Simulation summary

ScCuO2 (space group Cmcm, no. 63) by SevenNet-0 (machine-learned potential) → volume 13 Å³/atom; vs observed: ScCuO2 (P63/mmc): volume = 12.79 Å³/atom (250 K, diffraction)
Sr2Ag6In (space group P-3m1) by DFT-r2SCAN → volume 23 Å³/atom
Li2SrAsH (space group Cmcm) by PET-OMAD-S (machine-learned potential) → volume 17 Å³/atom
orthorhombic ZrMo2O8 by DFT-r2SCAN → volume 18 Å³/atom; vs observed: volume = 17.87 Å³/atom (diffraction)
15R-ZnS (space group R3m) by DFT-PBEsol → volume 19 Å³/atom; vs observed: volume = 19.85 Å³/atom (15-layer polytype, diffraction)
ordered Cd0.8Hg0.2Te (space group I-4m2, no. 119) by MACE-MPA-0 (machine-learned potential) → volume 37 Å³/atom
Co2AgCu (space group R-3m, no. 166) by PET-OMat-S (machine-learned potential) → volume 13 Å³/atom
ZrTi4Co (space group P4/mmm, no. 123) by SevenNet-l3i5 (machine-learned potential) → volume 17 Å³/atom
Mg2LaCd3 (space group Amm2, no. 38) by DFT-r2SCAN → volume 25 Å³/atom
Mg2Sc3Hf (space group P4/mmm, no. 123) by DFT (LDA) → volume 22 Å³/atom
RbCd4P2Bi (space group C2/m) by DFT-PBEsol → volume 27 Å³/atom
Sr2PtH6 (space group Cmce) by DFT-PBEsol → volume 12 Å³/atom
Ru2Ag3Cu3 (space group C2/m, no. 12) by DFT-PBEsol → volume 14 Å³/atom
HfTi2Ru2NiGa2Al (space group Amm2, no. 38) by DFT-PBEsol → volume 15 Å³/atom
CaCoTeO5 (space group C2/c, no. 15) by PET-OMat-S (machine-learned potential) → volume 14 Å³/atom
TeO3 (space group R-3c, no. 167) by DFT-r2SCAN → volume 12 Å³/atom; vs observed: volume = 11.27 Å³/atom (diffraction)
Mn4AlZn3 (space group I4/mmm) by DFT-PBEsol → volume 13 Å³/atom
PbSnO3 (space group R-3) by DFT-HSE06 (remark: doubtful: it relaxed to a cell whose proportions differ from the given one's by over 8%) → volume 19 Å³/atom; vs observed: PbSnO3 (Fd-3m): volume = 15.39 Å³/atom (diffraction)
YScIn2N4 (space group P21/m, no. 11) by DFT-HSE06 → volume 13 Å³/atom
V8Mo3WNi4 (space group I4/mmm, no. 139) by DFT-PBEsol → volume 13 Å³/atom
CsRbPdSe2 (space group Imm2, no. 44) by PET-OMat-S+D3(BJ) (machine-learned potential) → volume 30 Å³/atom
In3Al2B3P8 (space group P222, no. 16) by MACE-MPA-0 (machine-learned potential) → volume 19 Å³/atom
Sc6Zn6Sn2Si (space group C2/m) by DFT-PBEsol → volume 18 Å³/atom
W4SeS2Te5 (space group Cm, no. 8) by r²SCAN+rVV10 → volume 24 Å³/atom
ordered In0.5Ga0.5Se (space group Pmma, no. 51) by r²SCAN+D3(BJ) → volume 27 Å³/atom
ordered Cu2Si0.5Ge0.5 (space group Imma, no. 74) by PET-OMAD-S (machine-learned potential) → volume 13 Å³/atom
Hf4NbMoC4N2 (space group C2, no. 5) by DFT-HSE06 → volume 12 Å³/atom
SnSeTe (space group P21/m, no. 11) by r²SCAN+rVV10 → volume 29 Å³/atom
SnHgSe2 (space group R3m) by rev-vdW-DF2 → volume 31 Å³/atom
FeCo3Ni8 (space group P-31m, no. 162) by r²SCAN+rVV10 → volume 11 Å³/atom
SrPdAgSi2 (space group I-4m2, no. 119) by DFT-PBEsol → volume 19 Å³/atom
Ti10TaNbSb4 (space group I-42m) by DFT-r2SCAN → volume 18 Å³/atom